Computed values

TiSi2GeO8 in P-1, at 12 GPa / r2SCAN / volume per atom: 8.5 Å3/atom
cobalt nickel silicide (Co₃NiSi₄) in R3 / MACE-MPA-0 (machine-learned potential) / volume per atom: 10.8 Å3/atom
iron cobalt boride (FeCoB₂) in Pmn2₁, (010) in-plane biaxial strain of -0.5% / SevenNet-0 (machine-learned potential) / volume per atom: 7.8 Å3/atom
Zn2SSe in P3m1, +2% biaxial strain in the (0001) plane / LDA / volume per atom: 20.8 Å3/atom
cadmium zinc sulfide (CdZn₅S₆) in P3m1 / revPBE / volume per atom: 21.7 Å3/atom
Cs₂Zn₃N₂S in P6/mmm / PBE+D3(BJ) / volume per atom: 29.1 Å3/atom
In₂AlGaP₃As in Amm2 / r2SCAN / volume per atom: 23.5 Å3/atom
MgO (magnesium oxide) in Fm3̄m, -2.4% uniaxial deformation along [111] / rigid-ion Morse (force field) / volume per atom: 9.4 Å3/atom; vs experiment: unstrained MgO (Fm-3m): volume = 9.33 Å³/atom (298 K, diffraction)
stishovite (SiO2) in P42/mnm, at 12 GPa / non-SCC DFTB (tight binding) / volume per atom: 7.3 Å3/atom; vs experiment: SiO2 (P42/mnm) at ambient pressure: volume = 7.77 Å³/atom (diffraction)
intermetallic AuCdIn₈ in C222 / PBEsol / volume per atom: 24.8 Å3/atom
Zn₄S₃O in P3m1 / MACE-MPA-0 (machine-learned potential) / volume per atom: 18.2 Å3/atom
GeSi2 in Cm / PET-OMat-S (machine-learned potential) / volume per atom: 21.4 Å3/atom